{"formula": "indium monosulfide", "sg": "R3̄m, No. 166", "xc": "HSE06+D3(BJ)", "theoretical band gap [eV]": 1.64, "expt.": "InS (β, orthorhombic, Pnnm): band gap = 2.07 eV (indirect)"}
{"formula": "GaAl₃BAs₅", "sg": "R3m, No. 160", "case": "(0001) biaxial strain, ε∥ = -2.25%, ε⊥ = 0", "xc": "r2SCAN meta-GGA", "theoretical band gap [eV]": 0.61}
{"formula": "NiZnGe", "sg": "P4/nmm, No. 129", "xc": "MACE-MPA-0 (machine-learned potential)", "Voigt–Reuss–Hill shear modulus [GPa]": 27.46, "E_Hill [GPa]": 74.87, "single-crystal elastic constant C11 [GPa]": 137.9, "single-crystal elastic constant C12 [GPa]": 40.64, "single-crystal elastic constant C13 [GPa]": 79.05, "single-crystal elastic constant C33 [GPa]": 176.4}
{"formula": "NaMgAsO₄", "sg": "I4̄, No. 82", "xc": "DFT-LDA", "remark": "doubtful", "hole conductivity effective mass (directional harmonic mean) [mₑ]": 7.569}
{"formula": "CaLuSe₂", "sg": "R3̄m, No. 166", "xc": "GGA-PBEsol", "room-temperature resistivity [μΩ-cm]": 22.4}
{"formula": "AcCuF₆", "sg": "C2/m, No. 12", "case": "P = 2.5 GPa", "xc": "SevenNet-0 (machine-learned potential)", "largest normal-mode wavenumber at the simulation cell's Brillouin-zone center [cm^-1]": 531.5}
{"formula": "ordered Mg₀.₅Hg₀.₅S", "sg": "Pmc2₁, No. 26", "xc": "AM05", "remark": "doubtful: it includes the strain energy of another functional's geometry", "formation energy from the elements [eV/atom]": -0.73}
{"formula": "CoAl₂Cu", "sg": "P4/mmm, No. 123", "xc": "PBEsol+DMFT", "theoretical band gap [eV]": 0.00}
{"formula": "ZrNi₂P₂", "sg": "I4/mmm, No. 139", "xc": "DFT-LDA", "volume per atom [Å^3/atom]": 12.5}
{"formula": "In₄AsN₃", "sg": "Pm3̄m, No. 221", "xc": "rev-vdW-DF2", "theoretical band gap [eV]": 0.00}
{"formula": "In₅NAs₄", "sg": "R3m, No. 160", "xc": "PET-OMAD-S (machine-learned potential)", "bulk modulus [GPa]": 60}
{"formula": "Nb8Ga", "sg": "Fmmm", "xc": "GGA-PBEsol", "bulk modulus [GPa]": 179}
{"formula": "ordered BaAl₁.₅In₀.₅O₄", "sg": "P3, No. 143", "xc": "GGA-PBEsol", "remark": "doubtful", "hole conductivity effective mass (directional harmonic mean) [mₑ]": 2.814}
{"formula": "NbW3Se7Te", "sg": "P3m1", "xc": "rVV10", "single-crystal elastic constant C33 [GPa]": 57.90, "single-crystal elastic constant C44 [GPa]": 13.21, "Poisson's ratio (Voigt–Reuss–Hill average)": 0.245}
{"formula": "SmYO2Br2", "sg": "Imma", "case": "+0.5% biaxial strain in the (001) plane", "xc": "rVV10", "distance from samarium to the furthest atom in its first coordination sphere [angstrom]": 2.326}
{"formula": "SrAl₂H₂", "sg": "P3̄m1, No. 164", "xc": "r2SCAN meta-GGA", "formation energy from the elements [eV/atom]": -0.38}
{"formula": "RuRh2", "sg": "Immm", "xc": "SCAN+rVV10", "density of states within about 0.2 eV of the Fermi energy [states/eV per atom]": 0.859, "Fermi velocity averaged over the Fermi surface [10⁵ m/s]": 5.315}
{"formula": "ZnScS₂", "sg": "R3̄m, No. 166", "xc": "r2SCAN meta-GGA", "volume per atom [Å^3/atom]": 17.5}
{"formula": "Ga₃AsSb₂", "sg": "P3m1, No. 156", "case": "using the Al₃AsSb₂ cell parameters", "xc": "r2SCAN meta-GGA", "density of states within about 0.2 eV of the Fermi energy [states/eV per atom]": 0.022}
{"formula": "molybdenum", "case": "under uniaxial strain of -1.5% in the [001] direction", "xc": "r2SCAN meta-GGA", "volume per atom [Å^3/atom]": 15.5, "expt.": "unstrained Mo (Im-3m): volume = 15.59 Å³/atom (diffraction)"}
{"formula": "BN", "sg": "P-6m2", "case": "+0.5% uniaxial strain along [0001]", "xc": "r2SCAN+rVV10", "theoretical direct band gap [eV]": 5.065, "expt.": "BN (hexagonal layered, P63/mmc): smallest direct gap = 6.36 eV (film, 300 K, photocurrent excitation spectroscopy)"}
{"formula": "TiAlCo₄", "sg": "F4̄3m, No. 216", "xc": "r2SCAN meta-GGA", "remark": "doubtful", "mass density [g/cm^3]": 7.032, "mean nearest-neighbor separation [angstrom]": 2.482, "cell length a [angstrom]": 6.644, "average Al-site bond length (16 nearest neighbors) [angstrom]": 2.786}
{"formula": "W2Co3Al", "sg": "Cmmm", "case": "-1.2% biaxial strain in the (001) plane", "xc": "PET-OMat-S (machine-learned potential)", "volume per atom [Å^3/atom]": 12.5}
{"formula": "15R-silicon carbide", "sg": "R3m, No. 160", "case": "+1.6% strain along the [112̄0] axis, no transverse cell relaxation", "xc": "r2SCAN meta-GGA", "lowest q = 0 optical phonon frequency ν_opt (minus sign if imaginary) [cm^-1]": 169.3}